Calculated properties

At the MS2 level, rock-salt CrN [Fm-3m] shows a G_iso of 195 GPa, an effective isotropic Young modulus Y of 472 GPa, an orientation-averaged Poisson's ratio of 0.211, a second-order elastic constant C11 of 632 GPa, a second-order elastic constant C12 of 92.1 GPa and a second-order elastic constant C13 of 92.1 GPa. As measured, it has a Young's modulus of 400 GPa (B1-NaCl). As measured, CrN (Fm-3m) has a Poisson's ratio of 0.22 (film) and a C11 of 540 GPa (film, X-ray diffraction strain analysis of a polycrystalline coating).